crystal, space group, case, theory, remark, result, experiment
SrIn2, P6/mmm, -, LDA, -, average volume per atom 27 Å³/atom, -
Ac2OH4, R-3m, -, mBJ, -, mh* (harmonic average over directions) 0.946 mₑ, -
NbZrSTe3, P3m1, -, vdW-DF3-opt2, -, enthalpy of formation -0.8 eV/atom, -
ZrSn3Se6Te2, P3m1, -, HSE, doubtful: it includes the strain energy of another functional's geometry, enthalpy of formation -0.6 eV/atom, -
Ag₄Cr, P1̄, same cell size and shape as CrPt₄, PBEsol+DMFT, -, largest long-lived d-shell local moment in the paramagnetic state 4.280 μB; maximum equal-time d-shell moment 4.369 μB, -
Ni2Si3, P-4c2, -, MACE-MPA-0 (machine-learned potential), -, lowest zone-center optical phonon frequency (negative if imaginary) -93.29 1/cm, -
AlWO₄, Cmmm, "+1.5% (001) biaxial strain, out-of-plane dimension fixed", SCAN, -, density of states within about 0.2 eV of the Fermi energy 0.158 states/eV per atom, -
V₅S₂, I4/mmm, -, PBEsol+DMFT, -, calculated VBM–CBM gap 0.0 eV, -
AgNaO₂, Cmcm, -, SevenNet-l3i5 (machine-learned potential), -, G_VRH 12.47 GPa; E_Hill 33.65 GPa; Hill-averaged Poisson ratio 0.349; vL (polycrystal) 3.558 km s⁻¹; polycrystalline transverse sound velocity 1.712 km s⁻¹; Debye temperature from elastic constants 227.9 K, -
Al₆Se₅S, P3m1, -1.5% (0001) biaxial strain, HSE06+D3, -, calculated smallest direct gap 3.244 eV; mh* (harmonic average over directions) 0.629 mₑ; E_strained − E_unstrained 4.517 meV/atom; average in-plane stress (tensile positive) -1.928 GPa, -
MgRbP, P4/nmm, -, GGA-PBEsol, -, average electron effective mass 0.18 mₑ, -
Ni8CuAu3, P-6m2, -, r²SCAN, -, density of states within about 0.4 eV of the Fermi energy 1.154 states/eV per atom; spin polarization P close to the Fermi level -69.39 %; largest local magnetic moment (spin contribution) 0.783 μB, -
Mg5RhAg, P4/mmm, -, LDA, -, average volume per atom 19 Å³/atom, -
WY₆Se₁₂, R3̄, -, GGA-PBEsol, -, average volume per atom 26 Å³/atom, -
CuAgPS₄, I4̄, "+1.5% (001) biaxial strain, out-of-plane dimension fixed", r²SCAN, -, mean distance to the closest neighbouring atom 2.155 angstrom; minimum distance from P to its nearest neighbors 2.050 angstrom; longest P bond length in the first coordination shell 2.050 angstrom, -
Hg₄ZnSe₂Te₃, C2/m, -, GGA-PBEsol, -, average volume per atom 25 Å³/atom, -
C₂ClNO, P1̄, at 1.5 GPa, GLLB-SC, -, calculated VBM–CBM gap 5.6 eV, -
bromoform (CHBr₃), P6₃, at 4 GPa, rVV10, -, average volume per atom 19 Å³/atom, -
Cs2SiF6, Fm-3m, -, SevenNet-l3i5 (machine-learned potential), -, average volume per atom 21 Å³/atom, volume 19.52 Å³/atom (diffraction)
Ti5VAlC3, R3m, -0.5% uniaxial strain along [0001], GGA-PBEsol, -, net magnetic moment μ 0.0 μ_B/atom, -
RbCo3O6, C2/m, +2% biaxial strain in the (010) plane, GGA-PBEsol, -, net magnetic moment μ 0.2 μ_B/atom, -
ScPo, P6₃/mmc, -, N12, -, average volume per atom 27 Å³/atom, volume 26.50 Å³/atom (diffraction)
IrCuCs₂Br₆, Fm3̄m, -, r²SCAN, -, enthalpy of formation -1.1 eV/atom, -
Al₅NiNbTa, Pmm2, -, r²SCAN, -, density of states within about 0.2 eV of the Fermi energy 0.597 states/eV per atom; G_VRH 86.43 GPa; E_Hill 216.0 GPa; Hill-averaged Poisson ratio 0.250; vL (polycrystal) 6.373 km s⁻¹; polycrystalline transverse sound velocity 3.680 km s⁻¹, -
HfSrBaS₄, Cmmm, -, GGA-PBEsol, doubtful, ε∞ (isotropic average) 7.373; isotropically averaged refractive index n(λ → ∞) 2.715, -
orthorhombic NiGe, Pnma, under uniaxial strain of -1% in the [001] direction, PET-OMAD-S (machine-learned potential), -, E_strained − E_unstrained 0.458 meV/atom; longitudinal stress in uniaxial tension (+) or compression (−) -1.097 GPa, -
Mn5P3, I4/mcm, -, GGA-PBEsol, -, compression modulus 147 GPa, -
Hg₂Zn₂Se₃S, Pm, -, HSE, -, calculated VBM–CBM gap 1.0 eV, -
Sc₅PTe₄, Immm, -, r²SCAN, -, enthalpy of formation -1.4 eV/atom, -
GaCoGe, Pnma, -1.5% (001) biaxial strain, r²SCAN, -, calculated VBM–CBM gap 0.0 eV, -
Sn₄ZnFe₂, R3̄m, -, PET-OMat-S (machine-learned potential), not the ground state, average volume per atom 21 Å³/atom, -
InAl4NSb4, R3m, -, r²SCAN, -, density of states within about 0.2 eV of the Fermi energy 0.109 states/eV per atom, -